## A7 P [R-3m]
r2SCAN+D3(BJ) results
average volume per atom: 15.4 Å³ per atom
experiment: P (Cmce): volume = 19.03 Å³/atom (293 K, diffraction)

## monoclinic Si5C3 (0 1 0) [Cm], slab thickness = 6.4 Å
vdW-DF-C09 results
remark: doubtful: the gap is so narrow that the bands may be crossed or inverted
theoretical band gap Eg: 0.02 eV

## monoclinic ZrHfO4 (0 1 0) [P21/m], slab thickness = 7.1 Å
DFT (PBE) results
ionization potential: 5.79 eV

## trigonal Pd2Si [P31m], neutral vacant Pd site (VPd) (4-fold site), 27-site supercell
r2SCAN+rVV10 results
D(E) averaged from about 0.4 eV below to about 0.4 eV above EF: 0.209 states/eV per atom

## hexagonal Ga4YLi [P-6m2], neutral vacant Y site (VY), 36-site supercell
DFT (LDA) results
D(E) averaged from about 0.4 eV below to about 0.4 eV above EF: 0.222 states/eV per atom

## GaSb (1 1 0), slab thickness = 13.2 Å
PW91 results
electron affinity (EA): 3.92 eV
experiment: electron affinity = 4.06 eV (single crystal, (110) face, photoelectric threshold minus gap)

## rhombohedral GaInSbAs (11-20) [R3m], slab thickness = 10.8 Å
vdW-DF2 results
remark: doubtful: it includes the strain energy of another functional's geometry
surface formation energy: 0.42 J/m²

## orthorhombic BiAgOCl2 [Cmcm], two-dimensional crystal, 2 layers thick
rev-vdW-DF2 results
cleaving energy: 0.83 J/m²

## Sb4S5Se [Cm]
PBE+D3(BJ) results
theoretical band gap Eg: 0.21 eV

## tetragonal TiZrHf2O8 [P-42m], Ta incorporated on the Zr sublattice (TaZr), site fraction 1/4
DFT (PBE) results
remark: doubtful: it includes the strain energy of another functional's geometry
substitution energy E_sub: 2.97 eV

## InN [I4/mmm], neutral In interstitial, under -0.75% of biaxial strain in the (001) plane, 32-atom cell, In-rich
PET-OMAD-S (machine-learned potential) results
defect formation enthalpy ΔHf: 6.94 eV

## hexagonal Nb3TiC2N2 (11-20) [P-6m2], slab thickness = 4.6 Å
DFT (r2SCAN) results
work function φ: 3.82 eV

## siderite (FeCO3) [R-3c], neutral vacant C site (VC), 30-site supercell
DFT (PBEsol) results
total spin magnetic moment of the cell: 27.4 μ_B

## orthorhombic Ti3WO8 [Cmmm], Ta incorporated on the Ti sublattice (TaTi) (site 1 of 2), site fraction 1/6
DFT (PBE) results
D(E) averaged from about 0.4 eV below to about 0.4 eV above EF: 0.513 states/eV per atom

## Al7PAs6 [Cm], Cd substituting for Al (site 1 of 4), 1 in 14
DFT (PBE) results
remark: doubtful
b-axis length: 28.37 Å

## AlN (10-10), slab thickness = 13.5 Å
LAK results
electron affinity (EA): 2.73 eV
experiment: AlN (wurtzite, P63mc): electron affinity = 1.9 eV (298 K)